Mg3Sb2 (magnesium antimonide) (P-3m1) / LDA / bulk modulus K 48 GPa [measured: bulk modulus = 36.4 GPa (resonant ultrasound spectroscopy)]
Bi3Sr2K5 (I4/mmm) / MACE-MPA-0 (machine-learned potential) / bulk modulus K 14 GPa
B2NP (P3m1) / PET-OMat-S (machine-learned potential) / bulk modulus K 210 GPa
Zr3NbO8 (Amm2) / SevenNet-l3i5 (machine-learned potential) / bulk modulus K 165 GPa
TaWS4 (P-3m1) / rVV10 / bulk modulus K 58 GPa
Tl4C3 (R-3m) / PET-OMat-S (machine-learned potential) / bulk modulus K 63 GPa
γ-titanium aluminide (P4/mmm) / PET-OMAD-S (machine-learned potential) / bulk modulus K 107 GPa [measured: TiAl (γ, P4/mmm): bulk modulus = 111 GPa]
AlBAsSb (R3m) / PBE / bulk modulus K 77 GPa
InSbSe2Te (R3m) / PBE+D3(BJ) / bulk modulus K 38 GPa
ScInN2 (P4/mmm) / PET-MAD-S 1.6 (machine-learned potential) / bulk modulus K 195 GPa
purple plague (AuAl2) / PBE / bulk modulus K 105 GPa
cubic perovskite strontium hafnium sulfide / LAK / bulk modulus K 82 GPa
TiC (titanium monocarbide) (Fm-3m), in the HfC lattice / PBE / bulk modulus K 90 GPa [measured: unstrained TiC (NaCl structure, Fm-3m): bulk modulus = 242 GPa (from elastic constants)]
Rh (Fm-3m) / PBEsol / bulk modulus K 292 GPa [measured: bulk modulus = 270.4 GPa (298 K, isothermal)]
rock-salt SrTe (Fm-3m) / PET-OMat-S (machine-learned potential) / bulk modulus K 34 GPa [measured: bulk modulus = 40 GPa (powder, high-pressure X-ray diffraction)]
Sr2Ta2O7 (strontium pyrotantalate) (Fd-3m) / MACE-MPA-0+D3(BJ) (machine-learned potential) / bulk modulus K 146 GPa